First-principles data

We ran DFT (PBEsol) on Cu₂CdGeS₂Se₂ [No. 5] (remark: doubtful: the gap is so narrow that the bands may be crossed or inverted) and found that its calculated minimum direct band gap is 0.058 eV. When cesium sodium ytterbium chloride (Cs₂NaYbCl₆) [No. 225] (+1.2% biaxial strain in the (001) plane) is calculated with DFT (r2SCAN) (remark: 4f levels left out), the calculated minimum direct band gap is 5.976 eV. When potassium sodium gold arsenide (K₃NaAu₂As₂) [No. 6] (at 4 GPa) is calculated with B3LYP, the calculated minimum direct band gap is 1.976 eV. We ran MVS on Cd₅HgSTe₅ [No. 25] and found that its calculated minimum direct band gap is 1.774 eV. When C7H8N4Te [P21] is calculated with HSE06+D3, the calculated minimum direct band gap is 2.444 eV. When C10H8Br2F2N2Pd [P-1] (at 1 GPa) is calculated with HSEsol, the calculated minimum direct band gap is 3.588 eV. When KCN₅O₂ [No. 9] is calculated with DD-RSH-CAM, the calculated minimum direct band gap is 6.623 eV. We ran CAM-B3LYP on MgV₂O₂F₈ [No. 12] (+2% biaxial strain in the (001) plane, other dimensions held) and found that its calculated minimum direct band gap is 8.867 eV. When ordered Sn₂.₅Ge₀.₅N₄ [No. 166] is calculated with PBE0, the calculated minimum direct band gap is 2.151 eV. We ran HSEsol on ZnHgSSe [No. 156] and found that its calculated minimum direct band gap is 1.190 eV. When In₂Ga₃P₄Sb [No. 8] is calculated with LAK, the calculated minimum direct band gap is 1.474 eV. We ran hybrid DFT (HSE06) on delafossite CuGaO2 [R-3m] (-0.75% uniaxial strain along [11-20]) and found that its calculated minimum direct band gap is 3.799 eV, its strain energy Es is 0.497 meV/atom and its σ (uniaxial, tension positive) is -1.634 GPa. As measured, unstrained CuGaO2 (Pna21) has a band gap of 1.47 eV (powder, diffuse reflectance absorption edge). We ran QSGW on Y2Se3 [P-3m1] (+0.75% shear strain between [1-100] and [0001]) and found that its calculated minimum direct band gap is 2.614 eV and its median energy of optical transitions is 5.556 eV. When bismuth niobium oxide (Bi₃NbO₇) [No. 20] is calculated with DFT-LDA, the calculated minimum direct band gap is 2.072 eV. We ran PBEsol+D3(BJ) on Al4Se4BrClI2 [P1] (on the lattice of Al4Te4BrClI2) and found that its calculated minimum direct band gap is 1.793 eV. We ran DFT (PBEsol) on cubic CaSiO₃ perovskite (at 3 GPa) and found that its calculated minimum direct band gap is 5.138 eV. We ran r²SCANh on CS₁₄ [No. 166] (at 0.5 GPa) and found that its calculated minimum direct band gap is 3.526 eV. We ran vdW-DF2 on strontium niobium nitride (Sr₃NbN₃) [No. 63] and found that its calculated minimum direct band gap is 1.173 eV. When ordered Sc₀.₆In₀.₄N [No. 71] is calculated with HSE03, the calculated minimum direct band gap is 1.971 eV. We ran revM06 on Mg2SbN3 [C2/c] and found that its calculated minimum direct band gap is 4.543 eV. When CaZrSeO₆ [No. 149] is calculated with DD-r²SCANH, the calculated minimum direct band gap is 4.959 eV. When Pb₂BiSbTe₅ [No. 1] is calculated with TM, the calculated minimum direct band gap is 0.765 eV. When Hg₂Zn₂SeTe₃ [No. 115] is calculated with PBEsol0, the calculated minimum direct band gap is 1.256 eV and the median energy of optical transitions is 5.077 eV. When SnPt₂S₃Se₃ [No. 156] (-0.8% biaxial strain in the (0001) plane) is calculated with DD-RSH-CAM+SOC, the calculated minimum direct band gap is 1.554 eV. When iron nitride (Fe₃N₂) [No. 167] (spins 120° order) is calculated with hybrid DFT (HSE06) (remark: doubtful), the calculated minimum direct band gap is 0.608 eV. We ran r²SCAN50 on tungsten oxide (WO₃) [No. 182] (on the lattice of TeO3) and found that its calculated minimum direct band gap is 5.923 eV and its median energy of optical transitions is 8.954 eV. When unstrained WO3 (P21/c) is measured, the smallest direct gap is 3.5 eV (direct optical gap, photoelectrochemical). We ran N12-SX on SiO₂ [No. 164] and found that its calculated minimum direct band gap is 9.205 eV. As measured, SiO2 (P42/mnm) has an optical gap of 8.75 eV (single crystal, 290 K, optical absorption threshold). We ran DD-r²SCANH on C₆H₈B₂O₄ [No. 2] and found that its calculated minimum direct band gap is 5.843 eV. We ran N12-SX on In₂Ga₂SSe₃ [No. 6] and found that its calculated minimum direct band gap is 1.682 eV. When Ge [No. 12] is calculated with r²SCANh, the calculated minimum direct band gap is 0.877 eV. We ran PBEsol+D3(BJ) on wurtzite GaAs [P63mc] (+1.8% shear strain between [0001] and [1-100]) and found that its calculated minimum direct band gap is 0.623 eV. Experimentally, unstrained GaAs (zincblende, F-43m) has a band gap of 1.4 eV. When SiC [I-4] is calculated with PBE0, the calculated minimum direct band gap is 2.812 eV. In the lab, SiC (cubic, F-43m) shows a smallest direct gap of 6.0 eV (300 K).